First-principles data

formula  space group  system  functional  remark  atomic volume [Å³ per atom]  measured
VTa2Si2  P4/mbm  -  DFT (r2SCAN)  -  14.8  -
FeCoPd4Ni10  C2/m  -  EAM (force field)  -  12.3  -
SiP2O7  P63/m  -  DFT (r2SCAN)  -  11.6  SiP2O7 (P21/c): volume 10.88 Å³/atom (diffraction)
CaIn2  P63/mmc  (11-20) plane strained biaxially by +3%  DFT (r2SCAN)  -  28.3  -
CeIrAl4Ga2  P4/mmm  -  SevenNet-l3i5 (machine-learned potential)  -  18.8  -
TiNbSi4  C2/m  -1.5% biaxial strain in the (001) plane  MACE-MPA-0 (machine-learned potential)  -  14.4  -
ScCoF6  R-3  -  PET-OMat-S (machine-learned potential)  -  13.4  -
Co5Al7  Amm2  -  hybrid DFT (HSE06)  doubtful  13.5  -
MnPdPtNi  Pmmm  -  TPSS  -  13.6  -
alpha-gallia  -  (10-10) plane strained biaxially by +2.4%  DFT (r2SCAN)  -  10.0  unstrained Ga2O3 (C2/m): volume 10.44 Å³/atom (273 K, diffraction)
monoclinic niobium(IV) telluride  -  +0.75% [010] uniaxial strain  SevenNet-l3i5 (machine-learned potential)  -  28.7  unstrained NbTe2 (C2/m): volume 26.20 Å³/atom (diffraction)
Y2ScInN4  Pmmm  -  PET-MAD-S 1.6 (machine-learned potential)  -  13.4  -
L10 NiFe  P4/mmm  -  EAM (force field)  -  10.3  volume 11.49 Å³/atom (diffraction)
RhCo3Al4  P4/mmm  -  SOGGA  -  11.7  -
B5AlP5As  P3m1  -3% [11-20] uniaxial strain  DFT (PBEsol)  -  12.8  -
CoPdNi2Si4  Pm  -  DFT (PBEsol)  -  12.4  -
CrCo3  I4/mmm  -  PET-OMat-S (machine-learned potential)  -  10.8  -
SrCuSn  P63/mmc  -  PET-OMat-S (machine-learned potential)  -  27.5  -
CsCl-type PdAl  -  +1% [111] uniaxial strain  hybrid DFT (HSE06)  -  14.3  -
SnSSe  P63mc  -  r2SCAN+rVV10  -  24.6  -
Mo2Co3Ag2  R3m  -  MACE-MPA-0 (machine-learned potential)  -  14.4  -
Sr3ZrTi2O9  Cmmm  external pressure of 6 GPa  PET-MAD-S 1.6 (machine-learned potential)  -  12.3  -
Ba2NbO4  I4/mmm  -  SevenNet-0 (machine-learned potential)  -  16.8  -
Hg2MgSTe2  I-4m2  (110) plane strained biaxially by -1%  PET-OMat-S (machine-learned potential)  -  32.4  -